According to PBE+D3(BJ), trigonal VSnS3Se (P3m1) has a net moment of 0.18 μB per atom.
At the PBE+U level, triclinic Mn2FeVO6 (P-1) shows a net moment of 0.00 μB per atom.
At the GGA-PBE level, cubic perovskite SrFeO3 (Pm-3m) (remark: doubtful: the k-mesh, or the interpolation on it, may be too coarse) shows a net moment of 0.69 μB per atom. Experimentally, it has a saturation moment per atom of 0.7 μB (in a saturating field, 4 K, pulsed-field magnetization along [111]).
According to GGA-PBE, hexagonal Zr5FeSb3 (P63/mcm) has a net moment of 0.16 μB per atom.